Simulation summary

## calcium iridium indium germanide (Ca3IrIn3Ge2) (space group No. 157), As dopant on a Ge site (As_Ge), 1 in 6
AM05 results
density of states N(E) averaged over approximately E_F ± 0.4 eV: 0.502 states/eV per atom

## nickel zinc oxide (Ni4ZnO8) (space group No. 166), neutral Zn-on-Ni antisite defect (Zn_Ni) (site 2 of 2), 26-atom cell
HSE12 results
remark: not the ground state
cell spin magnetic moment: 3.987 μ_B
largest atomic spin magnetic moment: 1.755 μ_B

## Rh8Al7Sb (space group I4/mmm), close pair
HSEsol results
remark: doubtful: it includes the strain energy of another functional's geometry
defect–defect interaction energy (negative if attractive): -0.500 eV

## Föppl-structure LiO, Zn dopant on a Li site (Zn_Li) (site 1 of 2), 1 in 36
r²SCAN+rVV10 results
theoretical largest spacing between adjacent energy levels near the Fermi level: 1.707 eV
theoretical ε(lowest unoccupied) − ε(highest occupied): 0.152 eV
measured: undoped LiO (P63/mmc): optical gap 3.0 eV (powder, 295 K, UV/Vis diffuse reflectance)

## intermetallic Ti3Ru4Zn (space group No. 166)
r²SCAN results
E_f: -0.66 eV per atom

## AuAsO3 (space group C2/m), neutral O vacancy (2-fold site), 30-atom cell, from the pure elements
HSE06 results
remark: doubtful: it includes the strain energy of another functional's geometry
defect formation energy: 3.25 eV

## BaRuO3 (space group P63mc)
PBEsol results
density of states N(E) averaged over approximately E_F ± 0.4 eV: 0.575 states/eV per atom

## intermetallic La2Rh2Pd (space group No. 127), (101) surface plane, 12.0 Å film
HSE06 results
density of states N(E) averaged over approximately E_F ± 0.2 eV: 0.283 states/eV per atom

## AlIn3Ge4O14 (space group No. 166)
r²SCAN results
effective mass of electrons: 0.24 m_0

## MgCd2STe2 (space group No. 156), (11-20) surface plane, 11.0 Å film
WC results
conduction band minimum below the vacuum level: 4.10 eV

## magnesium hafnium oxide (MgHf2O5) (space group No. 36), neutral O-site vacancy (V_O) (site 3 of 5), 32-atom cell
HISS results
theoretical largest spacing between adjacent energy levels near the Fermi level: 3.637 eV
theoretical ε(lowest unoccupied) − ε(highest occupied): 3.422 eV

## calcium nickel phosphide (CaNi2P4) (space group No. 70)
r²SCAN results
lattice parameter a: 5.133 Å
cell length b: 9.252 Å
length of lattice vector c: 19.02 Å
theoretical density: 4.138 g/cm³
average distance from each atom to its closest neighbor: 2.312 Å
shortest interatomic distance: 2.188 Å